ordered Mg$_{0.75}$Zn$_{0.25}$O (Pm$\bar{3}$m, no. 221) by PBEsol => mean electron mass 0.28 m_e
c-BP, +1.5% isotropic strain within the (001) plane by PBE0 => computed smallest direct gap 4.838 eV; vs expt.: BP (F-43m): smallest direct gap 4.25 eV (film, photo- and electroreflectance)
RuTe$_2$ (Pa$\bar{3}$, no. 205) by PET-OMAD-S (machine-learned potential) => shear modulus (Hill average) 69.87 GPa, Young's modulus (Hill average) 173.3 GPa, elastic constant C11 227.1 GPa, elastic constant C12 53.22 GPa, elastic constant C44 60.35 GPa, Poisson's ratio (Hill average) 0.240
Ta$_2$CuAl$_5$ (P4/mmm, no. 123) by r2SCAN => volume 15.5 Å³/atom